Computed values

r2SCAN+rVV10 predicts that orthorhombic OsF2I2 (Cmmm, no. 65) (remark: doubtful) has an electron effective mass m* of 1.94 m_e. In experiments on Cr2N (P-31m) at ambient pressure, the band gap is 0 eV (metallic, no gap). DFT-PBEsol gives β-Cr2N (at 12 GPa) a calculated band gap of 0.00 eV. r2SCAN+D3(BJ) gives monoclinic Se3Te2 (Cc, no. 9) (+1.2% biaxial strain in the (001) plane) an electron effective mass m* of 0.42 m_e. SevenNet-0 (machine-learned potential) predicts that tetragonal LiBaSeF (P4/nmm, no. 129) has a heat of formation of -2.45 eV/atom. DFT-PBEsol gives rhombohedral AlHgSbSe (R3m, no. 160) a single-crystal elastic constant C44 of 19.74 GPa, a Hill-averaged Poisson ratio of 0.313, a longitudinal sound velocity vl (polycrystalline) of 3.597 km/s, a polycrystalline shear wave velocity of 1.876 km/s and a Debye characteristic temperature from elastic data of 203.4 K. r2SCAN+D3(BJ) gives hexagonal Zn2CuPdBa4 (P-6m2, no. 187) a lowest q = 0 optical phonon frequency ν_opt (minus sign if imaginary) of 11.81 cm^-1. LAK predicts that rhombohedral BiInKCs (R3m, no. 160) has a calculated band gap of 0.50 eV. Measurements on unstrained CdSe (zincblende, F-43m) find a band gap of 1.7 eV (300 K). evGW0@r2SCAN predicts that zinc-blende CdSe (+2.4% biaxial strain in the (110) plane) has a calculated band gap of 1.42 eV. Experiment gives Ca3SiO5 (phase not stated) a Young's modulus of 135 GPa. DFT (r2SCAN) predicts that tetragonal Ca3SiO5 (I4/mcm, no. 140) has a G_Hill of 67.54 GPa, a Young's modulus (Voigt–Reuss–Hill average) of 167.7 GPa, a single-crystal elastic constant C11 of 178.9 GPa, a single-crystal elastic constant C12 of 50.22 GPa and a single-crystal elastic constant C13 of 80.36 GPa. r2SCAN+rVV10 gives orthorhombic Ni4Sc2SiGeC2 (Amm2, no. 38) a heat of formation of -0.49 eV/atom. DFT-PBEsol predicts that AgIn8 (I4/mmm) (at 6 GPa) has a V/N of 22.0 Å3/atom. HSE06+D3 predicts that triclinic C6H4F4Br2N2 (P-1, no. 2) has a calculated band gap of 4.79 eV. LAK predicts that monoclinic Ba2SiO4 (P2_1/m, no. 11) (-3.6% biaxial strain in the (100) plane) (remark: doubtful) has a directionally averaged hole effective mass (harmonic mean) of 7.767 m_e. MS-B86bl predicts that Ag (Fm-3m) has a DOS within ~0.2 eV of EF of 0.263 states/eV per atom and a mean Fermi velocity ⟨vF⟩ of 14.31 10⁵ m/s. DFT (LDA) predicts that tetragonal CS2 (P4_2/mnm, no. 136) (at 6 GPa) has a V/N of 17.4 Å3/atom. DFT (LDA) gives trigonal PbScIO6 (P312, no. 149) (on the lattice of GaPbIO6) a calculated minimum vertical band gap of 0.995 eV. DFT-PBEsol predicts that NiAl4 (I4/m) has a volumetric mass density of 3.859 g/cc, an avg. NN distance rNN of 2.672 Å, an a of 6.112 Å, a lattice parameter c of 3.838 Å and a mean distance d_avg of the 12 nearest atoms from the Ni site of 2.713 Å. HISS gives cubic FeSi2 (Fm-3m, no. 225) a DOS within ~0.2 eV of EF of 0.597 states/eV per atom, a mean Fermi velocity ⟨vF⟩ of 6.189 10⁵ m/s and a total energy with respect to the Cmce structure of 357.1 meV atom⁻¹. hybrid DFT (HSE06) gives trigonal Al2In4P5As (P3m1, no. 156) (-1.6% biaxial strain in the (0001) plane) (remark: doubtful) an electron effective mass m* of 0.12 m_e. PET-MAD-S 1.6 (machine-learned potential) gives WMo2TaO8 (P2/m) a compression modulus of 266 GPa. DFT-PBEsol gives W7Co6 (R-3m) a V/N of 12.9 Å3/atom. GFN1-xTB (tight binding) predicts that monoclinic Nb2SeS (Cm, no. 8) (remark: doubtful: it includes the strain energy of another functional's geometry) has an energy per atom referenced to the Pmm2-ordered phase with 25% unlike pairs of 0.064 meV atom⁻¹. When RuSrO3 (Pnma) is measured, the shear modulus is 60.1 GPa (sound velocities) and the Young's modulus is 161 GPa (sound velocities). DFT-PBEsol predicts that hexagonal RuSrO3 (P6_3mc, no. 186) has a DOS within ~0.2 eV of EF of 0.648 states/eV per atom, a G_Hill of 21.13 GPa, a Young's modulus (Voigt–Reuss–Hill average) of 57.60 GPa, a single-crystal elastic constant C11 of 109.1 GPa, a single-crystal elastic constant C12 of 48.11 GPa and a single-crystal elastic constant C13 of 12.92 GPa. vdW-DF-C09 gives tetragonal AlZn3La (I4mm, no. 107) (at 4 GPa) a DOS within ~0.2 eV of EF of 0.437 states/eV per atom.